Computed values

Measurements on CoF2 (P42/mnm) find a formation enthalpy of -692 kJ/mol (single crystal, 298 K). Within r²SCAN+U, cobalt(II) fluoride [Pa-3, No. 205] is found to have a formation energy from the elements of -2.34 eV/atom.
Experiment gives KFeO2 (Pbca) an ordered moment of 3.91 μB (for Fe, neutron powder diffraction). Within r²SCAN+U, KFeO2 [I-42d] is found to have a maximum magnetic moment on an individual atom of 3.69 μB, a saturation magnetic polarisation J_s of 0.00 T and a FM stabilisation energy against the most favourable competing order of -304.9 meV per magnetic atom.
NiSbO3 [R-3, No. 148] (start: HSE06) was studied in spin-polarised G0W0@HSE06 (with r²SCAN+U's spin-orbit coupling added), where its SOC-corrected G₀W₀ bandgap (HSE06 starting point) equals 1.68 eV, its conduction band edge spin splitting (HSE06+G0W0 with SOC) equals 0.00 eV and its energy of the lowest unoccupied d state above the CBM (G0W0 on HSE06, with SOC) equals 2.32 eV.
MnPbGeO4 [Pnma, No. 62] was studied in r²SCAN+U+rVV10, where its magnetic moment per atom equals 0.00 μB/atom.
Within r2SCAN meta-GGA, BiRuO4 [P21/c] is found to have a magnetic moment per atom of 0.00 μB/atom.
As measured, CuFeO2 (delafosite, R-3m) has an ordered moment of 4.4 μB (for Fe). As measured, CuFeO2 (delafossite, rhombohedral, R-3m) has a saturation moment per atom of 1.25 μB (powder, in a saturating field, 8 K, pulsed-field magnetization). Within r²SCAN+U, cuprous ferrite [P41212, No. 92] is found to have a maximum magnetic moment on an individual atom of 3.70 μB, a saturation magnetic polarisation J_s of 0.00 T and a FM stabilisation energy against the most favourable competing order of -232 meV per magnetic atom.
Within r²SCAN+U, CuLuO3 [R3c, No. 161] is found to have a FM stabilisation energy against the most favourable competing order of -280 meV per magnetic atom.
PtRb4C2I2 [C2/m, No. 12] was studied in r²SCAN+rVV10, where its shear modulus equals 9 GPa and its elastic modulus (E) equals 22 GPa.
BaV2S5 [Pmmn] was studied in r²SCAN+rVV10, where its calculated minimum direct band gap equals 0.53 eV.
Within DFT (PBEsol), PtTaAs [Pnma, No. 62] is found to have a magnetic moment per atom of 0.00 μB/atom.
Within r²SCAN+U, V3(BO3)2 [Pnnm] is found to have a shear modulus of 67 GPa and an elastic modulus (E) of 175 GPa.
TaTiBa2O6 [P4/mmm, No. 123] was studied in r2SCAN meta-GGA, where its calculated band gap equals 0.00 eV.
Within r2SCAN meta-GGA, Be2Sb2O7 [P-1, No. 2] is found to have a mass density of 5.50 g cm⁻³ and a cohesive energy of 4.97 eV/atom.
AlPt3O2 [P-3m1, No. 164] was studied in r2SCAN meta-GGA, where its cell volume per atom equals 12.0 Å^3/atom.
Be2Ni [I4/mmm, No. 139] was studied in r2SCAN meta-GGA, where its mass density equals 5.01 g cm⁻³, its energy above the lowest-energy combination of other phases equals 32 meV per atom, its cohesive energy equals 4.40 eV/atom and its total DOS at the Fermi energy equals 0.27 per eV per atom.
Within r2SCAN meta-GGA, CrTiGe [Pnma, No. 62] is found to have a maximum magnetic moment on an individual atom of 2.64 μB, a saturation magnetic polarisation J_s of 0.00 T, a magnitude of the spin polarization at the Fermi level of 0.00 % and a FM stabilisation energy against the most favourable competing order of -265 meV per magnetic atom.
Within r²SCAN+rVV10, the (10-17) thallium antimony sulfide surface [R-3m, No. 166] is found to have a surface energy σ of 0.29 J/m².
Within r2SCAN meta-GGA, RuNb3 [Pm-3n, No. 223] is found to have a mass density of 9.28 g cm⁻³, an energy above the lowest-energy combination of other phases of 9 meV per atom, a cohesive energy of 6.64 eV/atom and a total DOS at the Fermi energy of 0.75 per eV per atom.
Ca3Ru [Cmmm] was studied in r2SCAN meta-GGA (remark: the magnetic order is undecided), where its magnetic moment per atom equals 0.00 μB/atom.
Within r2SCAN meta-GGA, AlMnSi2 [P42/mnm, No. 136] is found to have a mass density of 4.12 g cm⁻³, an energy above the lowest-energy combination of other phases of 155 meV per atom and a cohesive energy of 4.12 eV/atom.
lead(II) arsenate [C2/c, No. 15] was studied in r²SCANh, where its magnetic moment per atom equals 0.00 μB/atom.
Within derived from G0W0@HSE06, HgNa2SiO4 [Pc, No. 7] is found to have a band gap increase from HSE06 to G0W0 of 1.44 eV.
Within r²SCAN+U, OsFe5SrO11 [P63mc, No. 186] is found to have a mass density of 6.07 g cm⁻³ and an energy above the lowest-energy combination of other phases of 19 meV per atom.
the (212) Pt2PdMn surface [P4/mmm, No. 123] was studied in r2SCAN meta-GGA, where its surface energy σ equals 1.87 J/m².
Within r2SCAN meta-GGA, Rh2Y3Ge [Pnma, No. 62] is found to have a formation energy from the elements of -0.81 eV/atom.
Within HSE06 hybrid DFT, Ta2ZnCaKN5 [Cc, No. 9] is found to have a calculated minimum direct band gap of 3.61 eV and a mass density of 6.09 g cm⁻³.
RuCaBa2Sb3 [P-1, No. 2] was studied in r2SCAN meta-GGA (remark: the magnetic order is undecided), where its magnetic moment per atom equals 0.02 μB/atom.
Within r2SCAN meta-GGA, Co2WNb [P-3, No. 147] is found to have a formation energy from the elements of -0.02 eV/atom.
Co2BiO6 [P-31m, No. 162] was studied in r2SCAN meta-GGA, where its mass density equals 7.43 g cm⁻³, its energy above the lowest-energy combination of other phases equals 15 meV per atom, its cohesive energy equals 4.30 eV/atom and its total DOS at the Fermi energy equals 0.56 per eV per atom.
Zn3Be3P4 [Pm, No. 6] was studied in r2SCAN meta-GGA, where its mass density equals 3.60 g cm⁻³, its energy above the lowest-energy combination of other phases equals 40 meV per atom and its cohesive energy equals 3.20 eV/atom.
RuCr2S5 [P-1, No. 2] was studied in r²SCAN+rVV10, where its formation energy from the elements equals -0.85 eV/atom.
molybdenum triselenide [P-1, No. 2] was studied in r²SCAN+rVV10, where its cell volume per atom equals 21.1 Å^3/atom.